KAl2GeAs (Pnma)
functional: r2SCAN+rVV10
volume: 23.3 Å³ per atom

SnGe3Te4 (R3m)
functional: r2SCAN+rVV10
volume: 28.8 Å³ per atom

Li2CuH4 (I4/mmm)
functional: r2SCAN
volume: 8.1 Å³ per atom

OsSi (F-43m)
functional: r2SCAN+rVV10
volume: 18.9 Å³ per atom
experimental value: OsSi (P213): volume 13.22 Å³/atom (diffraction)

CuPtTe2 (P-3m1)
functional: r2SCAN
volume: 21.2 Å³ per atom

TiAuIn (P-4m2)
functional: r2SCAN
volume: 20.7 Å³ per atom

BiSbF6 (Pmn2_1)
functional: r2SCAN
volume: 14.9 Å³ per atom

AgAsSe (Pnma)
functional: r2SCAN
volume: 25.6 Å³ per atom

CsSmHgTe3 (Cmcm)
functional: r2SCAN+rVV10
volume: 37.5 Å³ per atom

LiGa2 (P6_222)
functional: r2SCAN
volume: 16.1 Å³ per atom

Bi4MoTeO12 (P2_1)
functional: r2SCAN
volume: 13.4 Å³ per atom

Zr6WN8 (Fm-3m)
functional: r2SCAN
volume: 12.3 Å³ per atom

CaAg5 (P6/mmm)
functional: r2SCAN
volume: 20.8 Å³ per atom

Sn3GeS4 (R3)
functional: r2SCANh
volume: 24.6 Å³ per atom

CdInSbTe (R3m), no spin
functional: r2SCAN
volume: 35.8 Å³ per atom

B1 zinc oxide
functional: r2SCAN
volume: 9.7 Å³ per atom
experimental value: ZnO (P63mc): volume 11.90 Å³/atom (293 K, diffraction)